First-principles data

* rhombohedral AgRu (R-3m): DFT (r2SCAN) lattice parameter a 2.724 Å, c lattice constant 14.22 Å, theoretical density 11.39 g/cm³, mean NN distance 2.724 Å, shortest interatomic contact 2.724 Å
* Ba2In3Bi2, slab model of the (100) surface, about 12 Å thick (on the ordered crystal's own axes): DFT-PBEsol lattice parameter a 5.276 Å, unit-cell parameter b 7.550 Å, mean NN distance 3.167 Å, height difference Δz between the highest and lowest atoms 9.580 Å
* La6GeTe5 (C2/m), Se substituting for Te (site 3 of 3), 1 in 15: DFT (r2SCAN) lattice parameter a 7.912 Å, unit-cell parameter b 13.68 Å, c lattice constant 7.889 Å, average bond length at the dopant site (6 nearest neighbors) 3.182 Å, relative change in mean atomic volume -0.938 %
* triclinic Na2H4NiSe2O10 (P-1), nitrogen at the oxygen position (N_O) (site 4 of 5), 1 in 20: hybrid DFT (HSE06) lattice parameter a 5.527 Å, unit-cell parameter b 5.990 Å, c lattice constant 7.295 Å, mean shortest interatomic distance from the doping site 1.723 Å, relative change in mean atomic volume 0.785 %
* layered LiNbO2, calcium at the lithium position (Ca_Li), 1 in 8: DFT (r2SCAN) lattice parameter a 2.919 Å, c lattice constant 10.70 Å, average bond length at the dopant site (6 nearest neighbors) 2.227 Å, relative change in mean atomic volume 3.949 %
* Sr3Ag3Zn8 (C2/m): DFT (r2SCAN) lattice parameter a 14.23 Å, unit-cell parameter b 9.411 Å, c lattice constant 4.506 Å
* ScZr2Co, slab model of the (100) surface, about 9 Å thick (on the ordered crystal's own axes): DFT-PBEsol lattice parameter a 5.672 Å, unit-cell parameter b 8.916 Å, mean NN distance 2.471 Å, height difference Δz between the highest and lowest atoms 8.092 Å
* tetragonal La2Au3AgSi4 (P-4m2), indium at the gold position (In_Au) (5-fold site), 1 in 12: DFT (r2SCAN) lattice parameter a 4.426 Å, c lattice constant 10.21 Å, average bond length at the dopant site (5 nearest neighbors) 2.670 Å, relative change in mean atomic volume 1.099 %
* tetragonal BaCo2N2 (I4/mcm), oxygen at the nitrogen position (O_N), 1 in 12: DFT (r2SCAN) lattice parameter a 6.038 Å, c lattice constant 8.982 Å, average bond length at the dopant site (3 nearest neighbors) 1.837 Å, relative change in mean atomic volume 0.038 %
* tetragonal FePt6Cu (P4/mmm), ruthenium at the iron position (Ru_Fe), 1 in 4: DFT (r2SCAN) lattice parameter a 3.889 Å, c lattice constant 7.712 Å, average bond length at the dopant site (12 nearest neighbors) 2.748 Å, relative change in mean atomic volume 0.337 %
* monoclinic AgCrP2S6 (P2/c): r2SCAN+rVV10 (remark: not the ground state) lattice parameter a 6.778 Å, unit-cell parameter b 10.57 Å, c lattice constant 5.919 Å; vs experimental value: a = 6.747, b = 10.633, c = 5.886 Å (single crystal, 300 K, single-crystal X-ray diffraction, on the paper's own axes)
* tetragonal MnPt3Al2 (P4/mmm): DFT (r2SCAN) lattice parameter a 2.846 Å, c lattice constant 10.73 Å